- CsAl(SeO4)2 in #147: Boltzmann equation in r2SCAN off-diagonal share of the lattice thermal conductivity at room temperature from r2SCAN Boltzmann transport 11.00 %, κph anisotropy ratio (max/min, 300 K, r2SCAN-BTE) 2.84, 300 K lattice thermal conductivity (LTC) in the lowest-κ direction from r2SCAN Boltzmann transport calculations 0.95 W/m·K, r2SCAN BTE mode-averaged phonon linewidth normalized by frequency at room temperature 2.90 %, average lattice thermal conductivity at room temperature from the Boltzmann transport equation with r2SCAN 2.12 W/m·K
- 4H-silicon carbide: Boltzmann equation in r2SCAN off-diagonal share of the lattice thermal conductivity at room temperature from r2SCAN Boltzmann transport 0.08 %, κph anisotropy ratio (max/min, 300 K, r2SCAN-BTE) 1.26, 300 K lattice thermal conductivity (LTC) in the lowest-κ direction from r2SCAN Boltzmann transport calculations 341.73 W/m·K, r2SCAN BTE mode-averaged phonon linewidth normalized by frequency at room temperature 0.13 %, average lattice thermal conductivity at room temperature (r2SCAN) 400.3 W/m·K [experiment: thermal conductivity = 4.9 W/(cm K) (4H, very high purity, lightly n-type)]
- CdAlSbTe in #160: Boltzmann equation in r2SCAN off-diagonal share of the lattice thermal conductivity at room temperature from r2SCAN Boltzmann transport 1.00 %, κph anisotropy ratio (max/min, 300 K, r2SCAN-BTE) 1.39, 300 K lattice thermal conductivity (LTC) in the lowest-κ direction from r2SCAN Boltzmann transport calculations 7.01 W/m·K, r2SCAN BTE mode-averaged phonon linewidth normalized by frequency at room temperature 0.90 %, average lattice thermal conductivity at room temperature from the Boltzmann transport equation with r2SCAN 8.84 W/m·K
- Ag2HgGeTe4 in #82: Boltzmann equation in r2SCAN off-diagonal share of the lattice thermal conductivity at room temperature from r2SCAN Boltzmann transport 15.58 %, r2SCAN BTE mode-averaged phonon linewidth normalized by frequency at room temperature 6.78 %
- NaGaGe2O6 pyroxene: Boltzmann equation in r2SCAN off-diagonal share of the lattice thermal conductivity at room temperature from r2SCAN Boltzmann transport 15.23 %, κph anisotropy ratio (max/min, 300 K, r2SCAN-BTE) 1.56, 300 K lattice thermal conductivity (LTC) in the lowest-κ direction from r2SCAN Boltzmann transport calculations 3.00 W/m·K, r2SCAN BTE mode-averaged phonon linewidth normalized by frequency at room temperature 2.96 %, average lattice thermal conductivity at room temperature (r2SCAN) 3.7 W/m·K
- Li2SrGeTe4 in I-42m: Boltzmann equation in r2SCAN+rVV10 off-diagonal share of the lattice thermal conductivity at room temperature from r2SCAN Boltzmann transport 6.79 %, κph anisotropy ratio (max/min, 300 K, r2SCAN-BTE) 1.23, 300 K lattice thermal conductivity (LTC) in the lowest-κ direction from r2SCAN Boltzmann transport calculations 1.12 W/m·K, r2SCAN BTE mode-averaged phonon linewidth normalized by frequency at room temperature 2.78 %, average lattice thermal conductivity at room temperature from the Boltzmann transport equation with r2SCAN 1.30 W/m·K
- YCuTe2 in #10: Boltzmann equation in r2SCAN off-diagonal share of the lattice thermal conductivity at room temperature from r2SCAN Boltzmann transport 9.02 %, lattice thermal conductivity anisotropy κ_max/κ_min at room temperature (r2SCAN) 1.81, minimum over directions of the r2SCAN lattice thermal conductivity (LTC) at room temperature 1.32 W/m·K, mean relative phonon linewidth at room temperature (r2SCAN) 3.7 %, average lattice thermal conductivity at room temperature from the Boltzmann transport equation with r2SCAN 1.82 W/m·K
- Lu3Mg2CrS8 in #166: Boltzmann equation in r2SCAN off-diagonal share of the lattice thermal conductivity at room temperature from r2SCAN Boltzmann transport 2.19 %, r2SCAN BTE mode-averaged phonon linewidth normalized by frequency at room temperature 1.05 %
- Cd2ZnO3 in Imm2: Boltzmann equation in r2SCAN off-diagonal share of the lattice thermal conductivity at room temperature from r2SCAN Boltzmann transport 1.53 %, κph anisotropy ratio (max/min, 300 K, r2SCAN-BTE) 1.36, 300 K lattice thermal conductivity (LTC) in the lowest-κ direction from r2SCAN Boltzmann transport calculations 9.08 W/m·K, r2SCAN BTE mode-averaged phonon linewidth normalized by frequency at room temperature 1.26 %, average lattice thermal conductivity at room temperature (r2SCAN) 10.5 W/m·K
- CsYZnTe3 in #63: Boltzmann equation in r2SCAN off-diagonal share of the lattice thermal conductivity at room temperature from r2SCAN Boltzmann transport 9.50 %, κph anisotropy ratio (max/min, 300 K, r2SCAN-BTE) 3.88, minimum over directions of the r2SCAN lattice thermal conductivity (LTC) at room temperature 0.397 W/m·K, r2SCAN BTE mode-averaged phonon linewidth normalized by frequency at room temperature 2.75 %, average lattice thermal conductivity at room temperature from the Boltzmann transport equation with r2SCAN 0.96 W/m·K
- Ba2ZnWO6 in Fm-3m: Boltzmann equation in r2SCAN off-diagonal share of the lattice thermal conductivity at room temperature from r2SCAN Boltzmann transport 7.12 %, κph anisotropy ratio (max/min, 300 K, r2SCAN-BTE) 1.00, minimum over directions of the r2SCAN lattice thermal conductivity (LTC) at room temperature 4.53 W/m·K, r2SCAN BTE mode-averaged phonon linewidth normalized by frequency at room temperature 2.24 %, average lattice thermal conductivity at room temperature from the Boltzmann transport equation with r2SCAN 4.53 W/m·K
- Ag2ZnSnTe4 in I-4: Boltzmann equation in r2SCAN off-diagonal share of the lattice thermal conductivity at room temperature from r2SCAN Boltzmann transport 4.69 %, κph anisotropy ratio (max/min, 300 K, r2SCAN-BTE) 1.04, 300 K lattice thermal conductivity (LTC) in the lowest-κ direction from r2SCAN Boltzmann transport calculations 1.66 W/m·K, r2SCAN BTE mode-averaged phonon linewidth normalized by frequency at room temperature 3.91 %, average lattice thermal conductivity at room temperature from the Boltzmann transport equation with r2SCAN 1.70 W/m·K, isotropically averaged lattice contribution to the thermal conductivity for a crystallite size of 20 nm at room temperature (DFT, r2SCAN) 0.551 W/m·K
- Al4Sb3As in #215: Boltzmann equation in r2SCAN+rVV10 off-diagonal share of the lattice thermal conductivity at room temperature from r2SCAN Boltzmann transport 0.00 %, κph anisotropy ratio (max/min, 300 K, r2SCAN-BTE) 1.00, 300 K lattice thermal conductivity (LTC) in the lowest-κ direction from r2SCAN Boltzmann transport calculations 43.72 W/m·K, r2SCAN BTE mode-averaged phonon linewidth normalized by frequency at room temperature 0.30 %, average lattice thermal conductivity at room temperature from the Boltzmann transport equation with r2SCAN 43.72 W/m·K
- perovskite neodymium scandate: Boltzmann equation in r2SCAN off-diagonal share of the lattice thermal conductivity at room temperature from r2SCAN Boltzmann transport 7.93 %, κph anisotropy ratio (max/min, 300 K, r2SCAN-BTE) 1.13, 300 K lattice thermal conductivity (LTC) in the lowest-κ direction from r2SCAN Boltzmann transport calculations 4.96 W/m·K, r2SCAN BTE mode-averaged phonon linewidth normalized by frequency at room temperature 2.45 %, average lattice thermal conductivity at room temperature (r2SCAN) 5.21 W/m·K
- Na3VOS3 in #62: Boltzmann equation in r2SCAN+rVV10 off-diagonal share of the lattice thermal conductivity at room temperature from r2SCAN Boltzmann transport 18.09 %, κph anisotropy ratio (max/min, 300 K, r2SCAN-BTE) 1.79, 300 K lattice thermal conductivity (LTC) in the lowest-κ direction from r2SCAN Boltzmann transport calculations 1.12 W/m·K, r2SCAN BTE mode-averaged phonon linewidth normalized by frequency at room temperature 5.25 %, average lattice thermal conductivity at room temperature (r2SCAN+rVV10) 1.6 W/m·K
- AsSe2 in #5: Boltzmann equation in r2SCAN+rVV10 off-diagonal share of the lattice thermal conductivity at room temperature from r2SCAN Boltzmann transport 10.93 %, κph anisotropy ratio (max/min, 300 K, r2SCAN-BTE) 5.16, smallest principal value of the lattice thermal conductivity tensor at room temperature from r²SCAN with van der Waals interactions 0.281 W/m·K, r2SCAN+vdW average phonon linewidth-to-frequency ratio at room temperature 2.3 %, average lattice thermal conductivity at room temperature from the Boltzmann transport equation with r2SCAN 1.00 W/m·K
- Cu2ZnSnS4 in Pmn21: Boltzmann equation in r2SCAN off-diagonal share of the lattice thermal conductivity at room temperature from r2SCAN Boltzmann transport 2.00 %, κph anisotropy ratio (max/min, 300 K, r2SCAN-BTE) 1.16, 300 K lattice thermal conductivity (LTC) in the lowest-κ direction from r2SCAN Boltzmann transport calculations 8.14 W/m·K, r2SCAN BTE mode-averaged phonon linewidth normalized by frequency at room temperature 2.00 %, average lattice thermal conductivity at room temperature from the Boltzmann transport equation with r2SCAN 8.93 W/m·K [experiment: Cu2ZnSnS4 (I-4): thermal conductivity = 4.72 W/(m K) (300 K)]
- Ca3Hf2O7 in #36: Boltzmann equation in r2SCAN off-diagonal share of the lattice thermal conductivity at room temperature from r2SCAN Boltzmann transport 15.02 %, κph anisotropy ratio (max/min, 300 K, r2SCAN-BTE) 1.26, 300 K lattice thermal conductivity (LTC) in the lowest-κ direction from r2SCAN Boltzmann transport calculations 3.33 W/m·K, r2SCAN BTE mode-averaged phonon linewidth normalized by frequency at room temperature 2.23 %, average lattice thermal conductivity at room temperature from the Boltzmann transport equation with r2SCAN 3.87 W/m·K, isotropically averaged lattice contribution to the thermal conductivity for a crystallite size of 20 nm at room temperature (DFT, r2SCAN) 1.99 W/m·K
- MgAl2S4 in P-3m1: Boltzmann equation in r2SCAN+rVV10 off-diagonal share of the lattice thermal conductivity at room temperature from r2SCAN Boltzmann transport 0.60 %, maximum-to-minimum directional phonon thermal conductivity ratio at room temperature from vdW-corrected r²SCAN 8.63, 300 K lattice thermal conductivity (LTC) in the lowest-κ direction from r2SCAN Boltzmann transport calculations 3.08 W/m·K, r2SCAN+vdW average phonon linewidth-to-frequency ratio at room temperature 1.0 %, average lattice thermal conductivity at room temperature from the Boltzmann transport equation with r2SCAN 18.77 W/m·K
- ZrGe2O6 in #162: Boltzmann equation in r2SCAN off-diagonal share of the lattice thermal conductivity at room temperature from r2SCAN Boltzmann transport 2.55 %, κph anisotropy ratio (max/min, 300 K, r2SCAN-BTE) 1.11, minimum over directions of the r2SCAN lattice thermal conductivity (LTC) at room temperature 15.95 W/m·K, r2SCAN BTE mode-averaged phonon linewidth normalized by frequency at room temperature 1.20 %, average lattice thermal conductivity at room temperature from the Boltzmann transport equation with r2SCAN 17.16 W/m·K
- AgGaAl4S8 in #111: Boltzmann equation in r2SCAN off-diagonal share of the lattice thermal conductivity at room temperature from r2SCAN Boltzmann transport 6.11 %, mean relative phonon linewidth at room temperature (r2SCAN) 1.7 %, average lattice thermal conductivity at room temperature from the Boltzmann transport equation with r2SCAN 3.58 W/m·K
- InAlSb2 in P-4m2: Boltzmann equation in r2SCAN+rVV10 off-diagonal share of the lattice thermal conductivity at room temperature from r2SCAN Boltzmann transport 0.28 %, κph anisotropy ratio (max/min, 300 K, r2SCAN-BTE) 1.26, 300 K lattice thermal conductivity (LTC) in the lowest-κ direction from r2SCAN Boltzmann transport calculations 13.75 W/m·K, r2SCAN BTE mode-averaged phonon linewidth normalized by frequency at room temperature 0.57 %, average lattice thermal conductivity at room temperature (r2SCAN+rVV10) 16.18 W/m·K
- ilmenite-type lithium niobate: Boltzmann equation in r2SCAN off-diagonal share of the lattice thermal conductivity at room temperature from r2SCAN Boltzmann transport 19.38 %, κph anisotropy ratio (max/min, 300 K, r2SCAN-BTE) 1.38, 300 K lattice thermal conductivity (LTC) in the lowest-κ direction from r2SCAN Boltzmann transport calculations 2.31 W/m·K, r2SCAN BTE mode-averaged phonon linewidth normalized by frequency at room temperature 7.49 %, average lattice thermal conductivity at room temperature (r2SCAN) 2.89 W/m·K [experiment: LiNbO3 (R3c): thermal conductivity = 4.434 W/(m K) (295 K)]
- Mg4TeSe2S in #115: Boltzmann equation in r2SCAN off-diagonal share of the lattice thermal conductivity at room temperature from r2SCAN Boltzmann transport 0.66 %, κph anisotropy ratio (max/min, 300 K, r2SCAN-BTE) 1.80, 300 K lattice thermal conductivity (LTC) in the lowest-κ direction from r2SCAN Boltzmann transport calculations 6.86 W/m·K, r2SCAN BTE mode-averaged phonon linewidth normalized by frequency at room temperature 0.79 %, average lattice thermal conductivity at room temperature from the Boltzmann transport equation with r2SCAN 10.52 W/m·K
- In6WO12 in #148: Boltzmann equation in r2SCAN off-diagonal share of the lattice thermal conductivity at room temperature from r2SCAN Boltzmann transport 19.08 %, κph anisotropy ratio (max/min, 300 K, r2SCAN-BTE) 1.26, 300 K lattice thermal conductivity (LTC) in the lowest-κ direction from r2SCAN Boltzmann transport calculations 3.23 W/m·K, r2SCAN BTE mode-averaged phonon linewidth normalized by frequency at room temperature 3.95 %, average lattice thermal conductivity at room temperature (r2SCAN) 3.51 W/m·K
- LaB2O4Cl in #2: Boltzmann equation in r2SCAN+rVV10 off-diagonal share of the lattice thermal conductivity at room temperature from r2SCAN Boltzmann transport 7.00 %, r2SCAN BTE mode-averaged phonon linewidth normalized by frequency at room temperature 2.30 %, average lattice thermal conductivity at room temperature (r2SCAN+rVV10) 4 W/m·K
- CeHf7O16 in #1: Boltzmann equation in r2SCAN off-diagonal share of the lattice thermal conductivity at room temperature from r2SCAN Boltzmann transport 10.88 %, κph anisotropy ratio (max/min, 300 K, r2SCAN-BTE) 1.20, minimum over directions of the r2SCAN lattice thermal conductivity (LTC) at room temperature 5.38 W/m·K, r2SCAN BTE mode-averaged phonon linewidth normalized by frequency at room temperature 2.06 %, average lattice thermal conductivity at room temperature from the Boltzmann transport equation with r2SCAN 5.90 W/m·K
- ScSbTe3 in #62: Boltzmann equation in r2SCAN+rVV10 off-diagonal share of the lattice thermal conductivity at room temperature from r2SCAN Boltzmann transport 6.32 %, κph anisotropy ratio (max/min, 300 K, r2SCAN-BTE) 4.92, 300 K lattice thermal conductivity (LTC) in the lowest-κ direction from r2SCAN Boltzmann transport calculations 0.44 W/m·K, r2SCAN BTE mode-averaged phonon linewidth normalized by frequency at room temperature 2.09 %, average lattice thermal conductivity at room temperature (r2SCAN+rVV10) 1.13 W/m·K
- TlV3O8 in P21/m: Boltzmann equation in r2SCAN off-diagonal share of the lattice thermal conductivity at room temperature from r2SCAN Boltzmann transport 29.00 %, lattice thermal conductivity anisotropy κ_max/κ_min at room temperature (r2SCAN) 3.51, minimum over directions of the r2SCAN lattice thermal conductivity (LTC) at room temperature 0.48 W/m·K, mean relative phonon linewidth at room temperature (r2SCAN) 3.8 %, average lattice thermal conductivity at room temperature from the Boltzmann transport equation with r2SCAN 1.17 W/m·K
- chalcopyrite ZnSiAs2 in I-42d: Boltzmann equation in r2SCAN+rVV10 off-diagonal share of the lattice thermal conductivity at room temperature from r2SCAN Boltzmann transport 0.71 %, κph anisotropy ratio (max/min, 300 K, r2SCAN-BTE) 1.12, 300 K lattice thermal conductivity (LTC) in the lowest-κ direction from r2SCAN Boltzmann transport calculations 21.09 W/m·K, r2SCAN BTE mode-averaged phonon linewidth normalized by frequency at room temperature 0.44 %, average lattice thermal conductivity at room temperature (r2SCAN+rVV10) 22.75 W/m·K [experiment: thermal conductivity = 0.14 W/(cm K) (300 K)]
- BaY2Se4 in Pnma: Boltzmann equation in r2SCAN off-diagonal share of the lattice thermal conductivity at room temperature from r2SCAN Boltzmann transport 9.00 %, κph anisotropy ratio (max/min, 300 K, r2SCAN-BTE) 2.18, 300 K lattice thermal conductivity (LTC) in the lowest-κ direction from r2SCAN Boltzmann transport calculations 1.69 W/m·K, r2SCAN BTE mode-averaged phonon linewidth normalized by frequency at room temperature 1.20 %, average lattice thermal conductivity at room temperature (r2SCAN) 2.38 W/m·K
- Gd3YO6 in #148: Boltzmann equation in r2SCAN off-diagonal share of the lattice thermal conductivity at room temperature from r2SCAN Boltzmann transport 3.70 %, mean relative phonon linewidth at room temperature (r2SCAN) 1.7 %